First-principles data

According to PET-MAD-S 1.6 (machine-learned potential), Ta5Pd2 (space group I4/mmm) has an elastic constant C44 of 79.65 GPa and a Poisson's ratio (Hill average) of 0.363. At the r2SCAN level, Mn3SnGe2 (space group P6/mmm) shows a volume of 16.2 Å³ per atom. According to r2SCAN, CoRu2PdGe4 (space group Pm) has a density of states within about 0.2 eV of the Fermi level of 0.292 states/eV per atom, a spin polarisation near the Fermi level of -13.87 % and a largest spin moment on one atom of 0.771 μB. According to PBEsol, chalcopyrite CuBSe2 (space group I-42d, #122) (biaxially strained by -4.5% in the (001) plane, cell otherwise fixed) has a hole mass (harmonic mean over directions) of 0.369 m_e, a median energy of the optical transitions of 4.740 eV, an energy relative to the unstrained cell of 55.45 meV/atom and a mean in-plane stress, positive in tension of -13.04 GPa. According to LDA, Co3Cu3Al2 (space group Amm2, #38) (+1.5% (001) biaxial strain) has a density of states within about 0.2 eV of the Fermi level of 0.929 states/eV per atom, a spin polarisation near the Fermi level of -52.36 % and a largest spin moment on one atom of 0.988 μB. According to AM05, PbCdSn2Se4 (space group I4/mmm) has a formation energy of -0.49 eV per atom. According to r2SCAN, FeCoNi3 (space group Cmcm) has a density of states within about 0.2 eV of the Fermi level of 0.657 states/eV per atom, a spin polarisation near the Fermi level of -56.29 % and a largest spin moment on one atom of 3.008 μB. At the r2SCAN level, BiTeSe3 (space group P21/m) (at 1 GPa) shows a density of states within about 0.2 eV of the Fermi level of 0.316 states/eV per atom. At the LDA level, Co4Si (space group I4/m) (spins up-up-down) (remark: doubtful) shows a magnetic moment of 0.01 μB per atom. At the PBEsol level, Cu2Ge (space group P4/nmm, #129) shows a calculated band gap of 0.00 eV. According to optB86b-vdW, CrIr2Sn (space group Fm-3m, #225) (remark: doubtful: it includes the strain energy of another functional's geometry) has a formation energy of 0.04 eV per atom. According to PBEsol, Ni8Si (space group I4/mmm, #139) has a formation energy of -0.22 eV per atom. At the PBEsol level, SrSnTi2O6 (space group R3, #146) (lattice parameters set to SrSnHf2O6 values) (remark: doubtful) shows an electron effective mass of 4.58 electron masses. At the BEEF-vdW level, half-Heusler TbPtBi (lattice parameters set to TbPtSb values) shows a density of states within about 0.2 eV of the Fermi level of 2.059 states/eV per atom, a mean Fermi velocity of 0.442 10⁵ m/s, a spin polarisation near the Fermi level of -94.27 % and a largest spin moment on one atom of 5.705 μB. At the evGW0@r²SCAN level, CsRb2ReO4 (space group I-4, #82) shows a calculated band gap of 4.76 eV. At the r²SCAN+D3(BJ)-ATM level, Mg2Cd2TeSe3 (space group Cm) (remark: doubtful: it includes the strain energy of another functional's geometry) shows an energy relative to the C2 order of 0.677 meV/atom. At the CHGNet 0.3.0 (machine-learned potential) level, Ag2YGaGeO6 (space group C2, #5) (pressure: 6 GPa) shows a volume of 13.2 Å³ per atom. At the HSE06 level, Cr2OTeBr2 (space group Pmmn, #59) (pressure: 1 GPa) shows a magnetic moment of 1.06 μB per atom. According to r2SCAN, Mg2Hg3S4Se (space group Imm2, #44) has a volume of 25.3 Å³ per atom. At the r²SCAN-L level, BaRu2AsP (space group I4mm) shows a volume of 20.8 Å³ per atom. At the PBEsol+D3(BJ) level, Ga3AlP2As2 (space group Fmm2, #42) (+1% (100) biaxial strain) shows a calculated band gap of 1.10 eV. According to r2SCAN, TiFeCo4 (space group F-43m) (remark: doubtful) has a volume of 12.0 Å³ per atom. According to r²SCAN+rVV10, CdSe (space group Cmcm, #63) has a volume of 24.8 Å³ per atom. In experiments on CdSe (P63mc), the volume is 28.05 Å³/atom (diffraction). At the optPBE-vdW level, Pd3Ni7 (space group C2/m, #12) shows a density of states within about 0.2 eV of the Fermi level of 1.615 states/eV per atom, a spin polarisation near the Fermi level of -78.10 % and a largest spin moment on one atom of 0.702 μB. According to PBEsol, Ca2Fe2Pb2C (space group C2/m, #12) (-3% (001) biaxial strain) has a calculated band gap of 0.00 eV. At the PBEsol level, LiRuO3 (space group R-3m, #166) shows a calculated band gap of 0.00 eV. According to rVV10, C12H4F4Cl2Se2 (space group P-1) has a calculated smallest direct gap of 1.450 eV. According to r2SCAN, hexagonal ZnTiO3 has a volume of 10.4 Å³ per atom. According to BEEF-vdW, PtF2 (space group Pa-3, #205) has a density of states within about 0.4 eV of the Fermi level of 0.744 states/eV per atom. According to PBEsol, MnBeSe2 (space group I-42d, #122) (lattice parameters set to MgBeSe2 values) has a calculated band gap of 0.32 eV. According to RPA@r²SCAN, TaSiGe (space group P3_112, #151) has a formation energy of -0.32 eV per atom. According to HSEsol, LaAuAl (space group C2/m) (remark: without LO-TO splitting) has a highest zone-center phonon of 302 cm⁻¹.